GGA-PBE run on Ca2Mn2N (space group P4/mmm), +0.5% biaxial strain in the (001) plane finished: V/N = 19.3 Å³/atom
CHGNet 0.3.0 (machine-learned potential) run on TiV3O8 (space group P2/m), (001) biaxial strain, ε = -1.5% finished: V/N = 10.3 Å³/atom
PET-MAD-S 1.6 (machine-learned potential) run on beta-Sn (space group I41/amd) finished: V/N = 27.6 Å³/atom [observed: volume 27.06 Å³/atom (298 K, diffraction)]
PET-MAD-S 1.6 (machine-learned potential) run on ordered Ge0.625Si0.375 (space group P3m1), (0001) biaxial strain, ε = +1% finished: V/N = 22.1 Å³/atom
LDA run on Cd3ZnS4 (space group P3m1), +1.2% biaxial strain in the (0001) plane finished: V/N = 22.7 Å³/atom
PET-MAD-S 1.6 (machine-learned potential) run on Ti8CN3 (space group C222), (001) biaxial strain, ε = +3% finished: V/N = 13.2 Å³/atom
MACE-MPA-0 (machine-learned potential) run on HfZr2SnO8 (space group Pmm2) finished: V/N = 11.6 Å³/atom
GGA-PBEsol run on sodium iron arsenide (space group P4/nmm), (001) biaxial strain, ε = +2.4% finished: V/N = 17.4 Å³/atom
SevenNet-0 (machine-learned potential) run on CaMnCoP2 (space group I-4m2) finished: V/N = 14.5 Å³/atom
GGA-PBEsol run on V4CP2 (space group P-62m) finished: V/N = 11.5 Å³/atom
MACE-MPA-0 (machine-learned potential) run on BaPd2P2 (space group I4/mmm), C2/m starting geometry finished: V/N = 19.6 Å³/atom
PET-OMat-S (machine-learned potential) run on Fe2CoNiB2 (space group Pma2), (001) biaxial strain, ε = +1.5% finished: V/N = 9.0 Å³/atom
r²SCAN run on PbCdSSe (space group P3m1), uniaxial strain ∥ [11-20]: -0.5% finished: V/N = 25.0 Å³/atom
GGA-PBE run on K5AgSe3 (space group P-62m) finished: V/N = 37.8 Å³/atom
rVV10 run on CrNbS4 (space group P-6m2), (0001) biaxial strain, ε = +2.4% (remark: doubtful) finished: V/N = 19.1 Å³/atom
GGA-PBE run on VRuSi (space group P-62m) finished: V/N = 13.7 Å³/atom
GGA-PBEsol run on Cd3SeTe2 (space group Cm) finished: V/N = 32.1 Å³/atom
GGA-PBE run on TaNb2C3 (space group P-3m1) finished: V/N = 11.2 Å³/atom
LAK run on ordered In0.4Al0.6As (space group R3m), (0001) biaxial strain, ε = +1% finished: V/N = 26.4 Å³/atom
r²SCAN run on cubic perovskite cesium tin fluoride finished: V/N = 21.3 Å³/atom [observed: CsSnF3 (P21/c): volume 22.72 Å³/atom (296 K, diffraction)]
MACE-MPA-0 (machine-learned potential) run on CuZnSn2O6 (space group R3), at 4 GPa finished: V/N = 11.5 Å³/atom
MACE-MPA-0 (machine-learned potential) run on Pb2HgS3 (space group P3m1) finished: V/N = 33.0 Å³/atom
SevenNet-0 (machine-learned potential) run on C15 MgZn2 (space group Fd-3m) finished: V/N = 16.9 Å³/atom [observed: MgZn2 (P63/mmc): volume 16.23 Å³/atom (diffraction)]
GFN1-xTB (tight binding) run on ordered Ge0.125Si0.875 (space group R3m), (0001) biaxial strain, ε = +2% finished: V/N = 22.9 Å³/atom